Simulation summary

Sc4FeCo3 intermetallic (space group I4/mmm, #139), (100) slab, 8.7 Å film
functional: HISS
calculated electronic band gap: 0.00 eV

cesium thallium niobium telluride (CsTl2NbTe4) (space group I-42m, #121), (001) slab, 18.0 Å film
functional: r2SCAN+D3(BJ)
calculated electronic band gap: 1.80 eV

BaAg2SiSe2Te2 (space group C2, #5), (100) slab, 7.3 Å film
functional: HISS
calculated electronic band gap: 2.77 eV

Mg2CdZnO4 (space group Cm), (010) surface, 6.7 Å film
functional: HSE
calculated electronic band gap: 3.25 eV

tantalum ruthenium nickel silicide (Ta2RuNiSi2) (space group R3m, #160), (11-20) slab, 8.1 Å film
functional: HSE
calculated electronic band gap: 0.17 eV

indium(III) chloride (InCl3) (space group C2/m, #12)
functional: DD-r2SCANH
calculated electronic band gap: 6.65 eV

Ru3Ag2Cu2 (space group P-1)
functional: HSE
calculated electronic band gap: 0.00 eV

Ta3W2Ru intermetallic (space group P4/mmm, #123), (101) slab, 12.1 Å film
functional: HISS+SOC
calculated electronic band gap: 0.00 eV

silver zinc gallium sulfide (AgZn2GaS4) (space group I-42m, #121)
functional: HISS
calculated electronic band gap: 3.19 eV

SiSn (space group Pmna, #53)
functional: HSE
calculated electronic band gap: 0.00 eV

Ca2PdH4 (space group I4/mmm), (100) surface, 5.3 Å film
functional: HSE
calculated electronic band gap: 0.00 eV

rubidium rhenium chloride (Rb2ReCl6) (space group Fm-3m, #225), (111) slab, 23.0 Å film
functional: HSE
remark: not the ground state
calculated electronic band gap: 2.97 eV

PtS2Cl2 (space group C2/m, #12), sheet, 4 layers
functional: GW (G0W0 from r2SCAN)
calculated electronic band gap: 1.82 eV

rubidium silver rhodium chloride (Rb2AgRhCl6), (10-10) film, about 12 Å thick (on the ordered crystal's own axes)
functional: HSE
calculated electronic band gap: 2.96 eV

Pt4Ni3Ga (space group I4/mmm), (100) surface, 5.8 Å film
functional: HSE12s
calculated electronic band gap: 0.00 eV

calcium scandium silver telluride (Ca2ScAgTe4) (space group P2/m, #10)
functional: HSE
calculated electronic band gap: 0.98 eV

vanadium selenide (VSe5) (space group Cmcm, #63), sheet, 2 layers
functional: MS-B86bl
calculated electronic band gap: 0.00 eV

ScNbCo2Sb2 (space group Pmn21)
functional: GW (G0W0 from r2SCAN)
calculated electronic band gap: 1.27 eV

lithium lanthanum arsenide (Li3LaAs2), (10-10) film, about 11 Å thick, with Ag for the outermost Li
functional: HSE
calculated electronic band gap: 0.62 eV

lithium ozonide (LiO3) (space group Imm2, #44), (010) slab, 9.9 Å film
functional: TASK
calculated electronic band gap: 0.00 eV

PtAu3In2 intermetallic (space group C2/m, #12)
functional: r2SCAN+SOC
calculated electronic band gap: 0.00 eV

ScPdCu4 (space group F-43m)
functional: r²SCAN
calculated electronic band gap: 0.00 eV

barium zirconate (BaZrO3) (space group I4/mcm, #140)
functional: HSE
calculated electronic band gap: 4.73 eV
expt.: BaZrO3 (perovskite, Pm-3m): band gap = 5.0 eV (powder, optical spectroscopy)

Y2VAsO8 (space group I-4m2), (100) surface, 10.6 Å film
functional: rSCAN
calculated electronic band gap: 3.57 eV